Simulation summary

LuPb2AsO6 (P4/mmm) was studied in r2SCAN+D3(BJ), where its theoretical energy band gap equals 0.00 eV.

Within GLLB-SC, ordered Mg0.5Zn0.5O (#156) is found to have a theoretical energy band gap of 3.87 eV. As measured, Mg0.5Zn0.5O (alloy, P63mc) has a band gap of 4.5 eV (film).

Within GGA-PBEsol, Ti3Mo3Si4 (#38) is found to have a theoretical energy band gap of 0.00 eV.

ordered AlAs0.5Sb0.5 (#31) was studied in HSE, where its theoretical energy band gap equals 1.53 eV.

SnGeSeTe (Pmn21) was studied in HSE06@PBE, where its theoretical energy band gap equals 0.53 eV.

Within HSE06@PBE, cristobalite-like BPO4 (biaxially strained by +1.6% in the (001) plane, cell otherwise fixed) is found to have a theoretical energy band gap of 9.30 eV.

ordered Ge0.5Si0.5O2 (#5) was studied in HSE06@PBE, where its theoretical energy band gap equals 6.18 eV.

HfZrSnS6 (#156) was studied in HSE06@PBE, where its theoretical energy band gap equals 1.73 eV.

cubic GeTe (#225) was studied in B3LYP (remark: doubtful: the step to a band edge, which was taken from another method's bands, may not hold here), where its theoretical energy band gap equals 0.80 eV. As measured, GeTe (R3m) has an optical gap of 0.8 eV (crystalline, approximate absorption edge, probably Burstein-shifted above the true gap).

HfIr3Rh3As4 (#38) (+1% equibiaxial strain in (100)) was studied in r²SCAN, where its theoretical energy band gap equals 0.00 eV.

Within GGA-PBE, Li3Co4O4F3 (#139) (-1% equibiaxial strain in (001)) is found to have a theoretical energy band gap of 0.00 eV.

TaNbS5 (I4mm) was studied in revPBE, where its theoretical energy band gap equals 0.00 eV.